Crystal, Symmetry, System, Theory, Remark, Result, measured
Ta3NbSe10, Pm, -, DFT-PBEsol, -, avg. 1NN shell distance (Se site) 2.648 Å, -
orthorhombic Sn₈AuPd, #21, at 8 GPa, DFT-PBEsol, doubtful, total density of states (TDOS) at E_F 0.403 states/eV per atom, -
HfSiC2, P63mc, +1.5% biaxial strain in the (0001) plane, DFT-PBE, -, volume 13.5 A^3/atom, -
monoclinic AlGa₅N₅P, #8, +1% uniaxial strain along [010], PET-OMat-S (machine-learned potential), -, volume 12.9 A^3/atom, -
rhombohedral ordered Hf₀.₅Zr₀.₅, #166, -, DFT-r2SCAN, -, volume 22.8 A^3/atom, -
cubic CdO, #216, +2% biaxial strain in the (110) plane, DFT-PBEsol, without LO-TO splitting, highest optical phonon frequency at Γ 336 cm-1, "unstrained CdO (rocksalt, Fm-3m): highest zone-centre phonon 262 cm⁻¹ (infrared measurements)"
orthorhombic Bi₄O₄TeSe, #65, -1% uniaxial strain along [010], MACE-MPA-0 (machine-learned potential), -, volume 19.8 A^3/atom, -
tetragonal ordered Li₃SeCl₀.₅I₀.₅, #123, -, DFT-r2SCAN, -, hole conductivity effective mass (directional harmonic mean) 0.949 m_e, -